Simulation summary

Ba2ZrPbO6 (Fm-3m, no. 225)
functional: DFT-PBEsol
V/N: 15.1 Å^3/atom

cubic diamond (carbon)
functional: AM05
remark: without LO-TO splitting
highest phonon wavenumber at q = 0 (without LO–TO splitting): 1313 cm⁻¹
experiment: highest zone-centre phonon = 1331 cm⁻¹ (diamond, Raman)

BeFeNi2 (P4/mmm, no. 123), (001) biaxial strain, ε = +1.5%
functional: optB88-vdW
magnetic moment per atom: 0.81 μB per atom

galena (PbS) (Fm-3m), +1.5% biaxial strain in the (001) plane
functional: optB86b-vdW
remark: without LO-TO splitting
highest phonon wavenumber at q = 0 (without LO–TO splitting): 74 cm⁻¹
experiment: unstrained PbS (Fm-3m): highest zone-centre phonon = 65 cm⁻¹ (at 300 K)

BaPbF2Br2 (R-3m, no. 166)
functional: SevenNet-0 (machine-learned potential)
remark: without LO-TO splitting
highest phonon wavenumber at q = 0 (without LO–TO splitting): 210 cm⁻¹

cinnabar (mercury(II) sulfide) (P3221, no. 154), -3% biaxial strain in (0001), no Poisson relaxation
functional: DFT-r2SCAN
hole effective mass (harmonic mean over directions): 1.339 m0

Ti3VSi8 (C222, no. 21), (001) biaxial strain, ε = -1%
functional: CHGNet 0.3.0 (machine-learned potential)
V/N: 13.6 Å^3/atom

CsCl-type PdLi (Pm-3m), -1% biaxial strain in the (001) plane
functional: DFT-r2SCAN
wavenumber of the lowest-lying optical phonon at the Brillouin zone centre (negative if imaginary): 384.9 cm⁻¹

Mg2CdSnSe4 (Pmm2, no. 25)
functional: rev-vdW-DF2
calculated density: 4.477 g cm⁻³
⟨dNN⟩: 2.681 Å
lattice parameter along the a axis: 7.345 Å
lattice parameter b: 7.359 Å
unit cell dimension c: 4.087 Å
average of the 4 shortest interatomic distances from the Se site: 2.738 Å

Cu2CoAl (P-3m1), +1.5% uniaxial strain along [0001], other dimensions held
functional: EAM (force field)
energy relative to the unstrained structure: 1.362 meV per atom
uniaxial stress (+ tensile, − compressive): 2.256 GPa

cubic perovskite rubidium trifluorozincate (Pm-3m, no. 221)
functional: DFT-PBEsol
bulk elastic modulus: 79 GPa

In (Pm-3m)
functional: DFT-PBEsol
V/N: 27.5 Å^3/atom
experiment: In (I4/mmm): volume = 25.49 Å³/atom (diffraction)

AuGaAl (R-3m, no. 166)
functional: RPBE
remark: doubtful: it includes the strain energy of another functional's geometry
enthalpy of formation: -0.23 eV/atom

MgZnSc4Se8 (F-43m, no. 216)
functional: DFT-r2SCAN
calculated band gap: 0.93 eV

Pb3Zr2SnO9 (Pm, no. 6)
functional: DFT-PBEsol
remark: doubtful: it relaxed to a cell whose proportions differ from the given one's by over 8%
enthalpy of formation: -2.22 eV/atom

GaAlP2 (P3m1)
functional: GFN1-xTB (tight binding)
elastic constant C44: 30.40 GPa
ν_VRH: 0.268
empirically predicted hardness HV: 5.671 GPa
longitudinal sound velocity vl (polycrystalline): 6.282 km/s
transverse elastic wave velocity in the polycrystal: 3.536 km/s
Debye temperature from elastic constants: 418.5 K